trigonal Ca2 F2 S1 (space group P-3m1, no. 164)
functional: HISS
calculated minimum direct energy gap: 5.269 eV

TiPd2 (space group I4/mmm), Nb substituting for Pd, 1 in 18
functional: r2SCAN meta-GGA
cell parameter a: 3.221 Å
lattice parameter c: 8.905 Å
average nearest-neighbor distance at the 14-coordinate dopant site: 2.908 Å
lattice volume change on a per-atom basis: 1.119 %

Ca2SnO4 (space group Pbam), Ga substituting for Sn, 1 in 8
functional: r2SCAN meta-GGA
net spin magnetic moment per cell: 1 Bohr magnetons
maximum site-projected spin moment: 0.126 Bohr magnetons

orthorhombic Cd4 S1 Se1 Te2 (space group Amm2, no. 38), Br incorporated on the Se sublattice, 1 out of 4
functional: HSE06 hybrid DFT
calculated widest band gap in the vicinity of the Fermi level: 1.269 eV
calculated electronic gap between occupied and empty levels: 0.000 eV

rhombohedral In3 Na4 Rh1 Se8 (space group R-3m, no. 166)
functional: GGA-PBEsol
single-crystal elastic constant C44: 21.20 GPa
max. Γ phonon freq. (computed cell): 230.1 cm-1
energy relative to the composition-weighted average of NaRhSe2 and NaInSe2 in their R-3m forms: 9.331 meV atom⁻¹
ν_VRH: 0.259
speed of sound (longitudinal, polycrystalline): 3.864 km s⁻¹
polycrystalline transverse sound velocity: 2.204 km s⁻¹

tetragonal divanadium nitride (space group P42/mnm, no. 136)
functional: GGA-PBEsol
near-Fermi-level density of states (DOS, window half-width ≈ 0.4 eV): 0.821 states/eV per atom

triclinic Ba4 S3 Si2 Te5 (space group P1, no. 1)
functional: GGA-PBEsol
energy relative to the composition-weighted average of Ba2SiS4 and Ba2SiTe4 in their Ama2 forms: -15.22 meV atom⁻¹

tetragonal O8 Si1 Sn3 (space group P-4m2, no. 115)
functional: PBEsol+D3(BJ)
remark: doubtful: it includes the strain energy of another functional's geometry
energy relative to the composition-weighted average of SiO2 and SnO2 in their Fd-3m forms: 22.48 meV atom⁻¹

rhombohedral Rh1 S8 Sb3 (space group R-3m, no. 166), 2D sheet, 2-layer slab
functional: DFT-LDA
near-Fermi-level density of states (DOS, window half-width ≈ 0.2 eV): 0.506 states/eV per atom

orthorhombic N2 O1 Ta1 Y1(110) surface (space group Pmc21, no. 26), 9.0 Å thick
functional: vdW-DF-C09
electron affinity: 2.74 eV

triclinic Pb7 S5 Se2(110) surface (space group P-1, no. 2), 8.2 Å thick
functional: SevenNet-l3i5 (machine-learned potential)
specific surface energy: 0.27 J m-2

tetragonal As3 La2 Pd4 Te1 (space group P-4m2, no. 115)
functional: r2SCAN+SOC
near-Fermi-level density of states (DOS, window half-width ≈ 0.4 eV): 0.453 states/eV per atom

tetragonal Br2 Cl4 Cs2 Ge1 (space group I4/mmm, no. 139)
functional: r2SCAN meta-GGA
ΔEf: -1.57 eV/atom

trigonal Au1 Cu1 Sn2(10-10) surface (space group P-3m1, no. 164), 3.7 Å thick
functional: GGA-PBEsol
near-Fermi-level density of states (DOS, window half-width ≈ 0.2 eV): 0.657 states/eV per atom

monoclinic Hf1 N8 Zr7 (space group C2/m, no. 12), C incorporated on the N sublattice (site 4 of 4), 1 out of 24
functional: r2SCAN meta-GGA
near-Fermi-level density of states (DOS, window half-width ≈ 0.4 eV): 0.316 states/eV per atom

monoclinic Si1 Sn1 (space group C2, no. 5), Sb incorporated on the Sn sublattice (site 3 of 5), 1 out of 15
functional: r2SCAN-L
remark: doubtful: it includes the strain energy of another functional's geometry
substitutional energy: 0.47 eV

cubic Al1 Cu1 Pt1 Rh1 (space group F-43m, no. 216)
functional: HSE06 hybrid DFT
near-Fermi-level density of states (DOS, window half-width ≈ 0.4 eV): 0.247 states/eV per atom

monoclinic magnesium metavanadate(001) surface (space group C2/c, no. 15), 10.8 Å thick
functional: r2SCAN meta-GGA
⟨dNN⟩: 1.706 Å
geometric slab thickness excluding atomic radii: 10.96 Å
shortest interatomic contact: 1.577 Å

orthorhombic potassium hydrogen sulfide(100) surface (space group Cmcm, no. 63), 4.6 Å thick
functional: GGA-PBEsol
electron affinity: 1.46 eV

LaCo2SiP (space group I4mm)
functional: MACE-MPA-0 (machine-learned potential)
bulk modulus K: 115 GPa

LiMnF4 (space group P21/c)
functional: r2SCAN+rVV10
net magnetic moment μ: 0.67 μB/atom

orthorhombic Au1 Ba1 Sn1 (space group Imm2, no. 44), neutral missing Au atom, pure-element reservoirs, 24-atom supercell
functional: r2SCAN+D3(BJ)
remark: doubtful: it includes the strain energy of another functional's geometry
energy of formation: 1.36 eV

θ-manganese mononitride
functional: r2SCAN meta-GGA
cell parameter a: 2.973 Å
lattice parameter c: 4.164 Å
experimental value: a = 2.994, c = 4.175 Å (synchrotron powder X-ray diffraction)

monoclinic C2 Li1 O2 (space group C2/m, no. 12), Si incorporated on the C sublattice (site 2 of 2), 1 out of 20
functional: DFT-LDA
remark: doubtful: it includes the strain energy of another functional's geometry
substitutional energy: -0.35 eV